Simulation summary

Q: What does mBJ give for a Ti$_{Ge}$ (q = 0) center in orthorhombic TiGeO$_{4}$ (No. 18) (supercell size: 24 atoms)?
A: The calculated widest gap in the density of states around E$_{F}$ is 3.402 eV and the calculated E$_{LUMO}$ − E$_{HOMO}$ is 3.402 eV.

Task: estimate the LDA (VWN) result for a (110)-oriented tetragonal RuMnTa$_{2}$ surface (No. 123) (d$_{slab}$ = 8.7 Å) (remark: doubtful: it includes the strain energy of another functional's geometry).
Answer: E$_{surf}$ 2.83 J/m^2

Task: estimate the DFT (PBEsol) result for trigonal In$_{6}$Ag$_{3}$Ba$_{2}$ (No. 157).
Answer: density of states within about 0.4 eV of the Fermi energy 0.507 states/eV per atom

Q: What does MS-PBEl give for Na2CdSTe (P3m1) (remark: doubtful: it includes the strain energy of another functional's geometry)?
A: The heat of formation is -0.87 eV atom⁻¹.

When CaWO4 (I41/a) is measured, the Young's modulus is 96 GPa, the Poisson's ratio is 0.29 and the Debye temperature is 246.5 K (from elastic constants extrapolated to 0 K, counting 2 ions (Ca, WO4) per formula unit). When CaWO4 (scheelite, I41/a) is measured, the shear modulus is 37.4 GPa (single crystal, 298 K, isotropic average). When CaWO4 (tetragonal, I41/a) is measured, the longitudinal speed of sound is 4.553 km/s (295 K, Hill average of single-crystal elastic constants) and the transverse speed of sound is 2.465 km/s (295 K, Hill average of single-crystal elastic constants).
Q: What does DFT (PBEsol) give for monoclinic CaWO$_{4}$ (calcium wolframate) (No. 13)?
A: The modulus of rigidity (Hill average) is 33.74 GPa, the polycrystalline Young's modulus (Hill) is 89.06 GPa, the Poisson's ratio ν$_{H}$ in the Hill approximation is 0.320, the longitudinal wave velocity of the polycrystalline aggregate is 4.502 km s⁻¹, the transverse acoustic velocity v$_{T}$ in polycrystalline form is 2.317 km s⁻¹ and the Debye temperature Θ$_{D}$ from the average sound velocity is 331.3 K.

Q: What does TM give for a (10$\bar{1}$0)-oriented trigonal RhLiRb$_{2}$Br$_{6}$ surface (No. 164) (d$_{slab}$ = 12.6 Å)?
A: The electron affinity χ is 3.51 eV.

In experiments on AgGaS2 (I-42d), the band gap is 2.7 eV (77 K, photoluminescence excitation).
Q: What does DFT (PBEsol) give for chalcopyrite AGS (No. 122)?
A: The calculated bandgap is 0.95 eV.

Q: What does r2SCAN+rVV10 give for Mn substituting for Ag (5-fold site) in Ag2Mo2O7 (P-1) (1 in 8) (remark: doubtful: the moment doesn't fit the electron count, so bands are partly filled on this k-mesh)?
A: The net magnetic moment of the simulation cell (spin only) is 4.667 μ_B and the highest spin moment of any atom is 4.181 μ_B.

Q: What does DFT-LDA give for triclinic V$_{2}$CrS$_{4}$ (No. 2)?
A: The density of states within about 0.4 eV of the Fermi energy is 0.587 states/eV per atom and the highest spin moment of any atom is 2.524 μ_B.

Task: estimate the r2SCAN+D3(BJ) result for a nanosheet of monoclinic MoNbS$_{3}$Se (No. 6) (1L).
Answer: calculated bandgap 0.00 eV

Q: What does PBEsol+DMFT give for a (110)-oriented cubic CuRhYLa surface (No. 216) (d$_{slab}$ = 4.9 Å)?
A: The largest paramagnetic-state d-shell local moment at long times is 0.000 μ_B, the largest instantaneous d-shell moment m$_{inst}$ is 1.193 μ_B and the mass enhancement m*/m is 1.013.

When undoped CrSbSe3 (Pnma) is measured, the band gap is 0.7 eV (polycrystal, resistivity against temperature).
Task: estimate the HSE06 hybrid DFT result for a Zn$_{Cr}$ center in orthorhombic CrSbSe$_{3}$ (chromium antimony triselenide) (No. 62) (substituted fraction x = 1/8).
Answer: calculated widest gap in the density of states around E$_{F}$ 1.159 eV, calculated E$_{LUMO}$ − E$_{HOMO}$ 0.000 eV, net magnetic moment of the simulation cell (spin only) 20 μ_B and highest spin moment of any atom 3.219 μ_B

Task: estimate the DFT (PBEsol) result for the (11-20) surface of Ga2Al3P5 (R3m) (5.8 Å film).
Answer: IP 5.58 eV

Task: estimate the optB86b-vdW result for a neutral Zn vacancy in Cu7Zn (Fm-3m) (32-atom cell, Cu-rich) (remark: doubtful: it includes the strain energy of another functional's geometry).
Answer: formation energy 1.02 eV

Experimentally, LaSe2 (P21/c) has a band gap of 1.06 eV (film, optical transmission).
Q: What does HSE06 hybrid DFT give for an I$_{Se}$ center (site 1 of 4) in orthorhombic LaSe$_{2}$ (lanthanum diselenide) (No. 28) (substituted fraction x = 1/16)?
A: The calculated widest gap in the density of states around E$_{F}$ is 0.544 eV and the calculated E$_{LUMO}$ − E$_{HOMO}$ is 0.000 eV.

Q: What does PBEsol+SOC give for a (11$\bar{2}$0)-oriented rhombohedral AlCrF$_{6}$ surface (No. 148) (d$_{slab}$ = 5.0 Å)?
A: The net magnetization is 0.38 Bohr magnetons per atom.

Task: estimate the r2SCAN meta-GGA result for a v$_{Sb}$ (q = 0) center in tetragonal YLa$_{2}$Sb$_{2}$ (No. 127) (30-atom simulation cell, with respect to the elemental phases).
Answer: formation energy 4.03 eV

Q: What does DFT (PBEsol) give for tetragonal CoYSi (No. 129)?
A: The volume per atom is 16.8 Å³/atom.

Q: What does r2SCAN meta-GGA give for a v$_{Ga}$ (q = 0) center (site 4 of 4) in trigonal AlGa$_{4}$BP$_{6}$ (No. 156) (supercell size: 48 atoms)?
A: The average displacement of first-nearest-neighbor atoms away from the defect site is -0.132 Å and the largest atomic shift in the host crystal is 0.154 Å.

Q: What does DFT (PBEsol) give for monoclinic In$_{2}$Cu$_{2}$Sb (No. 12)?
A: The a is 9.280 Å, the unit-cell edge length b is 3.845 Å, the lattice parameter c is 6.132 Å, the crystallographic density D$_{x}$ is 7.880 g/cm^3, the average nearest-neighbor distance ⟨d$_{NN}$⟩ is 2.561 Å and the lattice parameter β (conventional cell) is 112.8 degrees.

Q: What does DFT-LDA give for a (110)-oriented monoclinic Fe$_{4}$Mn$_{3}$ surface (No. 12) (d$_{slab}$ = 7.6 Å)?
A: The work function φ is 4.98 eV.

Task: estimate the HISS+SOC result for a (10-10) film of InBiO2 (about 9 Å thick (on the ordered crystal's own axes)).
Answer: work function φ 4.34 eV

Task: estimate the DFT (PBEsol) result for Li2SrAsH (Cmcm).
Answer: heat of formation -0.78 eV atom⁻¹

Task: estimate the DFT-LDA result for monoclinic PdIrCoY$_{4}$ (No. 10) (remark: doubtful: it includes the strain energy of another functional's geometry).
Answer: formation energy referenced to the R$\bar{3}$m phases of Y$_{4}$Ir$_{2}$Pd and Y$_{4}$Co$_{2}$Pd 4.449 meV/atom